Computed values

Ga4Zn4La3 [Immm] | r²SCAN | crystal density: 6.61 g/cm^3 | decomposition energy (negative if stable): 18 meV per atom | cohesive energy (E_coh): 3.24 eV/atom | electronic DOS g(E_F): 0.52 per eV per atom
Ag3SiTe4(001) surface [I-42m] | r²SCAN | surface energy per unit area: 0.29 J/m2
Al2C3N6 [R-3c] | r2SCAN+rVV10 | magnetic moment per atom: 0.00 μB/atom
LiSr3Pd [P-1], (2-10) surface | r²SCAN | workfunction: 2.63 eV
ZnNiSb(110) surface [F-43m] | RPBE | adsorption energy of CO calculated with the RPBE functional: -1.19 eV
YLiI4(021) surface [P2/c] | r²SCAN (remark: perhaps lowered by a distortion) | surface energy per unit area: 0.15 J/m2
NiPdGe [Pnma] | r²SCAN | K_0: 178 GPa
Cd4MgTe5 [P3m1] | G0W0 with spin-orbit coupling | theoretical E_gap: 1.73 eV
InAu2Ge(101) surface [Pmmn], slab: large | the study of adsorption in BEEF-vdW (on RPBE's structures) | BEEF-vdW ensemble spread of the H* binding energy: 0.21 eV
Al3Ru4Ti [I4/mmm] | r²SCAN | K_0: 224 GPa
Li2CoSnO4 [P2/m], (111) surface | r2SCAN+U | H adsorption energy at an anion site: -0.12 eV
ZnGa2GeN4 [Pmn21], (230) surface | r2SCAN+rVV10 | surface energy per unit area: 2.04 J/m2
tin dioxide (SnO2) [P3_221] | HSEsol | atomic volume: 17.2 Å3/atom [observed: SnO2 (P42/mnm): volume 11.97 Å³/atom (diffraction)]
strontium hexafluorophosphate (Sr(PF6)2) [P-4m2] | r2SCAN+rVV10 | magnetic moment per atom: 0.00 μB/atom
CaTi2SnO6 [Pmn21] | r²SCAN | crystal density: 4.87 g/cm^3 | decomposition energy (negative if stable): 97 meV per atom | cohesive energy (E_coh): 6.09 eV/atom
AlInCu2Te4 [I-4] | HSE06 | theoretical smallest direct band-gap energy E_g,dir: 1.56 eV | theoretical band gap with SOC: 1.32 eV | crystal density: 5.56 g/cm^3 | decomposition energy (negative if stable): 3 meV per atom